First-principles data

| formula | space group | system | method | remark | calculated band gap [eV] | measured |
|---|---|---|---|---|---|---|
| Ru2Co3Cu5 | P-6m2 | - | DFT (PBE) | - | 0.00 | - |
| W₂MoN₃ | P6̄m2, no. 187 | - | WC | - | 0.00 | - |
| MnFeCo₂ | P4mm, no. 99 | +1% uniaxial strain along [100], other dimensions held | DFT (PBEsol) | doubtful | 0.00 | - |
| rhombohedral GeTe | - | +1.5% uniaxial strain along [11-20] | DFT (LDA) | - | 0.35 | unstrained GeTe (R3m): optical gap = 0.5 eV |
| TaVS₅ | I4mm, no. 107 | at 6 GPa | DFT (PBE) | - | 0.00 | - |
| TaNbO₅ | Pm, no. 6 | -2% biaxial strain in the (001) plane | DFT (r2SCAN) | - | 2.60 | - |
| InGaSe2 | Pm | - | HSE06@PBE | - | 1.09 | - |
| ordered Hf₀.₂₅Ti₀.₂₅Zr₀.₅O₂ | P1̄, no. 2 | +3% biaxial strain in the (001) plane | hybrid DFT (HSE06) | - | 3.95 | - |
| InAl₂AsBi₂ | Cm, no. 8 | - | HSEsol | - | 0.00 | - |
| ordered W₀.₇₅Mo₀.₂₅Se₂ | P6̄m2, no. 187 | +1.5% uniaxial strain along [1-100], other dimensions held | GFN1-xTB (tight binding) | - | 1.00 | - |
| In₃P₂As | I4̄m2, no. 119 | -1.6% biaxial strain in the (100) plane | hybrid DFT (HSE06) | - | 1.08 | - |
| ordered CuIn₀.₇₅Ga₀.₂₅O₂ | P2/m, no. 10 | +2% uniaxial strain along [100] | hybrid DFT (HSE06) | - | 1.74 | - |
| TiTa | Cmmm | - | PBE+SOC | - | 0.00 | - |
| ordered Ga₀.₇₅Al₀.₂₅P | P3m1, no. 156 | on the lattice of Ga3AlAs4 | HSE06@PBE | - | 1.77 | - |
| YSc₂N₃ | P3̄m1, no. 164 | at 3 GPa | RPBE | - | 0.00 | - |
| Cd₂ZnSe₃ | P3m1, no. 156 | +0.75% biaxial strain in the (11-20) plane | DFT (PBE) | - | 0.59 | unstrained Cd2ZnSe3 (alloy, P63mc): band gap = 1.99 eV (295 K, photoluminescence) |
| ordered InSe₀.₅S₀.₅ | R3m, no. 160 | - | HSE06@PBE | - | 1.13 | - |
| MoP | P6̄m2, no. 187 | - | vdW-DF-C09 | - | 0.00 | band gap = 0 eV (a metal, no gap) |
| Na2BaNCl | P4/mmm | - | PW91+SOC | - | 0.00 | - |
| TiTaNb₄N₆ | P3m1, no. 156 | +2.25% shear strain between [0001] and [1-100] | DFT (PBE) | - | 0.00 | - |
| GeHf₂O₆ | C222, no. 21 | - | HSE06@PBE | - | 6.10 | - |
| ordered ZrTa₀.₅Nb₀.₅S₂Se₂ | - | nanosheet | rev-vdW-DF2 | - | 0.00 | - |
| Cd₂ZnS₂Se | I4̄m2, no. 119 | +1% biaxial strain in the (001) plane, other dimensions held | DFT (PBEsol) | - | 0.90 | - |
| Zr2TiNbC2Si2 | Pmm2 | +1.6% biaxial strain in the (010) plane | MS2 | - | 0.00 | - |